| Compound | Space group | Case | Functional | Remark | Result | measured |
|---|---|---|---|---|---|---|
| (010)-oriented BiSbSeTe₂ surface | Cm | 4.2 Å thick layer | HSE06@PBE | - | electron affinity 3.40 eV | - |
| ordered AlP₀.₂As₀.₈ | Imm2 | - | HSE06+D3(BJ) | - | calculated smallest direct gap 2.107 eV | - |
| WMoSe4 | Pmma | sheet, 1 layer | SevenNet-0+D3(BJ) (machine-learned potential) | - | cleavage energy 0.55 J/m² | - |
| ordered Si₁.₅Ge₀.₅C | C2 | - | SevenNet-0 (machine-learned potential) | - | shear modulus (Hill average) 50.10 GPa; Young's modulus (Hill average) 134.7 GPa | - |
| (110)-oriented rock-salt lanthanum monotelluride surface | Fm3̄m | 13.6 Å thick layer | WC | - | calculated band gap 0.00 eV | bulk LaTe (NaCl type, Fm-3m): band gap = 0 eV (a metal, no gap) |
| (112̄0)-oriented NiHg₂CdPb₂ surface | R3̄m | 9.3 Å thick layer | DFT-PBE | - | work function 3.60 eV | - |
| HfZrTi₂Si₈ | Amm2 | neutral missing silicon atom (site 4 of 6), 36-atom supercell | DFT-PBE | - | density of states within about 0.4 eV of the Fermi level 0.288 states/eV per atom | - |
| LiTl2InF6 | Fm-3m | Sn substituting for In, 1 in 4 | DFT-PBE | doubtful | largest spin moment on one atom 0.390 μB | - |
| IrCu5 | C2/m | (100) surface, 12.5 Å film | DFT-r2SCAN | - | surface energy 1.73 J/m² | - |
| SnSiGe2 | R3m | neutral Ge-on-Si antisite (site 2 of 2), 32-atom cell | DFT-PBEsol | - | mean outward shift of the defect site's first shell of neighbours 0.038 Å; largest shift of a host atom 0.038 Å | - |
| MgZnW2O8 | P2 | - | PBEsol0 | - | calculated widest gap near the Fermi level 5.256 eV; calculated gap between filled and empty levels 5.256 eV | - |
| Bi₃Se₄ | R3̄m | - | PBE+D3(BJ) | - | volume 28.3 Å³ per atom | volume = 29.67 Å³/atom (diffraction) |